Simulation summary

1. Ca2HgZnS4 (space group I-42m, no. 121): HSE06 calculated band gap 2.5 eV
2. Pr3Re2O9 (space group P-1, no. 2), gap: HSE06, wavelength: 589, thickness: 500: r2SCAN with independent particles and HSE06's gap, at long wavelengths long-wave refractive index by independent particles 2.50, long-wave birefringence by independent particles 0.202
3. TiP2 (space group Pnma): r2SCAN density 4.28 g/cm³, cohesive energy 4.70 eV/atom, states at Fermi level 0.20 per eV per atom [lab value: TiP2 (phase not stated): density = 4.272 g/cm³ (X-ray)]
4. Zn2FeCr3O8 (space group R-3m, no. 166): r2SCAN+U bulk modulus 195 GPa
5. NaSb (space group P21/c, no. 14), (10-2)-oriented surface: r2SCAN+rVV10 surface energy 0.3 J/m²
6. Y2PbO (space group I-42d), (211) surface: r2SCAN surface energy 0.7 J/m²
7. Ta3Al2N (space group P4132): r2SCAN formation energy -0.7 eV per atom
8. BaV2O6 (space group C222, no. 21): r2SCAN+rVV10 volume 15 Å³ per atom
9. CdZn2O3 (space group Cmc21), neutral O vacancy, O-rich: r2SCAN formation energy 3.4 eV
10. Zr3Sn (space group Pm-3m): r2SCAN density 7.31 g/cm³, energy above competing phases 30 meV/atom, cohesive energy 5.48 eV/atom, states at Fermi level 0.98 per eV per atom
11. Al8C32AsN15H32Br24 (space group P1, no. 1): HSE06 calculated band gap 3.2 eV
12. Na3La2(BO3)3 (space group Amm2, no. 38): r2SCAN net magnetic moment 0.0 μB per atom
13. Ti3Cr2Ge3 (space group P63/mcm): r2SCAN mean energy of a set of vacancies 1.25 eV
14. Ba2Fe2OS2F2 (space group I4/mmm, no. 139), carriers: holes: HSE06 with spin-orbit coupling where it matters, averaged at 300 K, over all directions (remark: without spin-orbit coupling) mean hole mass in HSE06 7.98 mₑ
15. AgAuGa2Te2Se2 (space group C2), (001) surface: r2SCAN+rVV10 surface energy 0.3 J/m²
16. L12 Pd3Sn (space group Pm-3m, no. 221), (111)-oriented surface: RPBE adsorption energy of H by RPBE -0.518 eV, adsorption energy of CO by RPBE -1.50 eV, adsorption energy of H less that of CO by RPBE 0.98 eV
17. BiTiNbO6 (space group Pna21, no. 33): DD-r2SCANH with spin-orbit coupling excess of the least direct gap over the band gap by DD-r2SCANH 0.06 eV
18. LiNbO3-type MgTiO3: r2SCAN+rVV10 formation energy -3.3 eV per atom [lab value: MgTiO3 (R-3): formation enthalpy = -1570 kJ/mol (298 K, Kubaschewski's thermochemical tables)]
19. pyrochlore Lu2Zr2O7, (111)-oriented surface: r2SCAN (remark: perhaps lowered by a distortion) surface energy 1.3 J/m²
20. B20 NiSi (space group P213, no. 198), O at an interstitial site: r2SCAN (remark: with the framework broken) binding energy of one added O atom 0.83 eV
21. covellite CuS (space group P63/mmc, no. 194), (0001)-oriented surface: RPBE (remark: on the Cu side of (0001), next to Cu and S) barrier to splitting gaseous O2 in RPBE 0.86 eV, energy of O2's fragments side by side in RPBE -0.88 eV
22. BaZnOTe (space group Cmcm), (010) surface: r2SCAN+rVV10 ionization potential 5.3 eV
23. Zr3Zn3N (space group Fd-3m), interstitial He: r2SCAN binding energy of one added He atom -2.72 eV, volume that one added He atom takes up 3.0 Å³, change of the cell's net moment with one He atom added 0.00 μB
24. hexagonal GdPdAl: r2SCAN shear modulus 35 GPa, Young's modulus 94 GPa